Simulation summary

[r2SCAN] NdMn₂Si₂ in I4/mmm, tetragonal: density of electronic states g(E) within roughly 0.2 eV on either side of the Fermi level = 0.626 states/eV per atom, spin polarization ratio near the Fermi energy = -30.65 %, maximum site-projected spin moment = 2.669 μB; vs experiment: ordered moment = 2.83 μB (for Nd, 1.6 K, neutron diffraction)
[PBEsol] GeSiCSn in P3m1, trigonal, +2.4% equibiaxial strain in (0001) (remark: doubtful: it includes the strain energy of another functional's geometry): total energy per atom referenced to zero strain = 28.62 meV/atom
[SevenNet-0 (machine-learned potential)] CoNiCu2 in Imm2 (remark: without LO-TO splitting): top zone-centre optical mode = 258 1/cm
[PET-OMAD-S (machine-learned potential)] BaCaMg₄As₄ in P2/m, monoclinic, -1.6% equibiaxial strain in (001): V/N = 24.3 A^3/atom
[PBEsol] zirconium disulfide in Fm3̄m, cubic: calculated band gap Eg = 0.00 eV; vs experiment: ZrS2 (phase not stated): band gap = 1.7 eV (bulk)
[PBE] Ca₄Bi₂O in I4/mmm, tetragonal: lowest optical phonon frequency at Γ (imaginary shown as negative) = 33.78 1/cm
[PBE] La₂CoNi₂ in Cmce, orthorhombic: total magnetic moment per atom = 0.00 Bohr magnetons per atom
[PBEsol] SiO2 in P6222, -2.4% biaxial strain in the (10-10) plane: total energy per atom referenced to zero strain = 10.39 meV/atom, ⟨σ∥⟩ (tension positive) = -4.821 GPa